Computed values

According to r²SCAN, NaV2Co2Sb3 in P3m1 has a magnetic moment of 0.0 μB per atom.

According to r2SCAN+rVV10, trigonal In4Te5 in P-3m1 has a bulk modulus of 35 GPa.

According to Boltzmann equation in r2SCAN+rVV10, 3C-SiC in F-43m (temperature: 300, grain: 20) has a mean lattice thermal conductivity at 300 K by the Boltzmann equation in r2SCAN of 501.03 W/(m K), a lattice thermal conductivity in its worst direction at 300 K by the Boltzmann equation in r2SCAN of 501.03 W/(m K), a ratio of the best direction's lattice thermal conductivity to the worst's at 300 K by the Boltzmann equation in r2SCAN of 1.00, a mean width of the phonons, as a share of their frequency, at 300 K by the Boltzmann equation in r2SCAN of 0.10 % and a share of the lattice thermal conductivity that is tunnelling between modes at 300 K by the Boltzmann equation in r2SCAN of 1.00 %. Experimentally, it has a thermal conductivity of 4.9 W/(cm K), or 490 W/(m K) (β).

According to r²SCAN, the rhombohedral Mg2B2N (01-15) surface in R-3m has a work function of 3.9 eV.

At the r2SCAN+rVV10 level, rhombohedral Ba4AgAs in R-3m shows a formation energy of -0.6 eV per atom.

According to HSE06, orthorhombic perovskite lanthanum scandate has a magnetic moment of 0.0 μB per atom.

At the r2SCAN+rVV10 level, ScZr7N8 in P-6m2 shows a calculated band gap of 0.0 eV.

At the HSE06 level, Zn2AsI in I-42d shows a calculated least direct gap of 2.30 eV.

According to r²SCAN, the monoclinic Ta2W3Si10 (31-3) surface in C2/m has a surface energy of 2.4 J/m².

According to r²SCAN, ScNiC2 in P4/nmm has a phonon-limited resistivity at 300 K of 33 μΩ cm.

According to r2SCAN+rVV10, tetragonal MgCdSn2P4 in I-4 has a density of 4.14 g/cm³, an energy above competing phases of -1 meV/atom and a cohesive energy of 3.32 eV/atom.

At the r²SCAN level, hexagonal Mn3Fe2Ge3 in P63/mcm shows a volume of 14 Å³ per atom.

According to r²SCAN, ThRu4Sb2As10 in C2/m has a shear modulus of 88 GPa and a Young's modulus of 216 GPa.

According to Boltzmann equation in r2SCAN, WN2 in P-6m2 (temperature: 300) has a mean lattice thermal conductivity in r2SCAN at 300 K of 282.0 W/(m K), a lattice thermal conductivity in its worst direction at 300 K by the Boltzmann equation in r2SCAN of 268.40 W/(m K), a ratio of the best direction's lattice thermal conductivity to the worst's at 300 K by the Boltzmann equation in r2SCAN of 1.15, a mean width of the phonons, as a share of their frequency, at 300 K by the Boltzmann equation in r2SCAN of 0.10 % and a share of the lattice thermal conductivity that is tunnelling between modes at 300 K by the Boltzmann equation in r2SCAN of 0.00 %.

According to r2SCAN+rVV10, niobium trisulfide-I in P-1 has a calculated band gap of 0.5 eV. As measured, NbS3 (P-1) has a band gap of 1.0 eV (photoconduction edge).

At the r²SCAN level, orthorhombic CrO2 (chromium dioxide) in Pbcn shows a shear modulus of 128 GPa and a Young's modulus of 326 GPa.

According to r²SCAN, CsCl-type CoGa has a largest atomic moment of 0.72 μB, a magnetisation of 0.00 T, a size of the spin polarisation at Fermi level of 0.00 % and a lead of parallel spins over the best other order of -39 meV per magnetic atom.

According to r²SCAN, orthorhombic HgZnSe2 in Pna21 has a magnetic moment of 0.0 μB per atom.

At the r²SCAN level, a (10-11) slab of rhombohedral LiBO2 (lithium metaborate) in R-3c (remark: perhaps lowered by a distortion) shows a surface energy of 0.2 J/m².

At the r2SCAN+rVV10 level, the orthorhombic CsRbMgCd2Te4 (100) surface in P212121 shows an ionization energy of 4.6 eV.

According to r²SCAN, monoclinic Lu5Th3V5WRe2B32 in Pm has a largest atomic moment of 0.92 μB, a magnetisation of 0.00 T and a size of the spin polarisation at Fermi level of 25 %.

At the PBEsol level, the (001) surface of Bi4In8Ga4O21 in Cm shows a surface energy of 0.6 J/m².

According to r2SCAN+D4, trigonal Li2YAg2Te4 in P-3m1 has a shear modulus of 14 GPa and a Young's modulus of 36 GPa.

At the r²SCAN level, tetragonal ZnCo2O4 (zinc cobaltite) in P4122 shows a shear modulus of 77 GPa and a Young's modulus of 205 GPa.

At the r2SCAN+rVV10 level, HfTiO4 in P-1 shows a shear modulus of 73 GPa and a Young's modulus of 193 GPa.

At the r²SCAN level, trigonal GaSnSe in P-3m1 shows a ratio of the second-greatest to the greatest of the three principal plasma energies of 1, a share of sunlight that a flat surface absorbs of 50 %, a transmittance of daylight through a film 10 nm thick of 27 %, a plasmonic quality −ε1/ε2 at 633 nm of 0.00, a reflectance at 633 nm of 51 % and a contrast of the reflectance between polarisations at 633 nm of 3 points.

According to a model fitted to full electron-phonon transport (PBEsol, on bands fitted to HSE06's), rhombohedral BeAl2C2 in R3m (carriers: electrons) has a peak power factor with electrons of 50 μW/(cm K²).

At the r2SCAN+rVV10 level, tetragonal Sr3NdGe4O12 in P4/mmm shows a density of 6.51 g/cm³ and an energy above competing phases of 80 meV/atom.

At the r2SCAN+rVV10 level, cubic BaCeAs2 in Fd-3m shows a density of 5.78 g/cm³, an energy above competing phases of 32 meV/atom and a cohesive energy of 4.65 eV/atom.

According to HSE06, monoclinic Sn5TeS4 in Cc has a calculated band gap of 1.4 eV.

At the r²SCAN level, Na4CaCd12In12 in I-43m shows a density of 6.79 g/cm³, a cohesive energy of 1.79 eV/atom and a states at Fermi level of 0.34 per eV per atom.

At the r²SCAN level, Se2S in P21/c shows a volume of 30 Å³ per atom.